DFT results

In2Mg2Pd (space group I4/mmm, #139) by DFT-r2SCAN => computed E_gap 0.00 eV
Fe2GdMgO6 (space group P1, #1) by r2SCAN+U => computed E_gap 0.36 eV
Cs3(HSeO4)(SeO4) (space group P21/m) by DFT-HSE06 => computed E_gap 5.82 eV
Ag3Ga2Sr (space group C2/m, #12) by DFT-r2SCAN => computed E_gap 0.00 eV
γ-NOTa by GW (G0W0 from r2SCAN) => computed E_gap 3.50 eV; vs lab value: optical gap = 2.15 eV (roughly, at an unstated temperature)
Y2Au6Si3 (space group P-62m) by DFT-HSE06 => computed E_gap 0.00 eV
As4Mg5Rb2 (space group Cmcm, #63) by DFT-HSE06 => computed E_gap 2.11 eV
Ba2CuO2Se (space group P4/mmm) by DFT-HSE06 => computed E_gap 1.26 eV
BaCaSn (space group P63mc, #186) by DFT-HSE06 => computed E_gap 0.19 eV
Co2ScZn (space group Cmcm, #63) by DFT-r2SCAN => computed E_gap 0.00 eV
TiCoRuAl (space group F-43m) by DFT-HSE06 => computed E_gap 0.82 eV
BiCrO4 (space group Cmmm, #65) by DFT-HSE06 => computed E_gap 1.21 eV
Ba2RhPtIn6 (space group Immm) by DFT-r2SCAN => computed E_gap 0.00 eV
Cu4Pd7Zn (space group P-3m1, #164) by DFT-r2SCAN => computed E_gap 0.00 eV
Cr2K3P3S12 (space group P21/c, #14) by r2SCAN+rVV10 => computed E_gap 2.14 eV
C7H12CuN5S3 (space group P21/m, #11) by DFT-HSE06 => computed E_gap 4.41 eV